Computed values

* Ta₂Sr₂O₇ (No. 12): MACE-MPA-0 (machine-learned potential) shear modulus (Hill average) 21.69 GPa, Young's modulus (Hill average) 59.33 GPa, Poisson's ratio (Hill average) 0.368, longitudinal speed of sound in a polycrystal 4.406 km/s, transverse speed of sound in a polycrystal 2.014 km/s, elastic Debye temperature 256.3 K
* scheelite VScO₄, Sb on the Sc site (Sb(Sc)), substituted fraction x = 1/4: HSE06 calculated widest gap near the Fermi level 2.601 eV, calculated gap between filled and empty levels 2.601 eV; vs observed: undoped VScO4 (I41/amd): optical gap = 3.49 eV (77 K, lowest band of the luminescence excitation spectrum)
* Cs2NbCl4I2 (I4/mmm), (100) surface, 3.9 Å film: HSE06 calculated band gap 0.00 eV
* In₃AuTi₄ (110) (No. 123), 6.2 Å thick: r2SCAN density of states within about 0.2 eV of the Fermi level 1.183 states/eV per atom
* Ti₁₃Si₃ (No. 25), As on the Si site (AsSi) (site 3 of 3), substituted fraction x = 1/6: PBEsol (remark: doubtful: the cell may not be fully relaxed) density of states within about 0.4 eV of the Fermi level 1.121 states/eV per atom
* CuSr₂ (101) (No. 140), 7.7 Å thick: HSE06 (remark: doubtful: it includes the strain energy of another functional's geometry) surface energy 0.41 J/m²
* AgZr₄ (No. 139): PBEsol density of states within about 0.2 eV of the Fermi level 0.856 states/eV per atom
* D019 Ti3In (P63/mmc), Bi substituting for Ti, 1 in 18: LDA (remark: doubtful: the average over energy may be far from the value at the Fermi level itself, and can even change the other way) density of states within about 0.4 eV of the Fermi level 1.286 states/eV per atom
* PdNiSn2 (P-3m1): r2SCAN formation energy -0.35 eV per atom
* BiZr₂O₂ (101) (No. 139), 7.1 Å thick: HSE06 electron affinity 2.32 eV
* Hf5Te4 (I4/m), (101) surface, 10.5 Å film: HSEsol density of states within about 0.2 eV of the Fermi level 0.433 states/eV per atom
* Sr3Ag9In2 (C2/m), Al substituting for In, 1 in 4: HSE06 density of states within about 0.4 eV of the Fermi level 0.371 states/eV per atom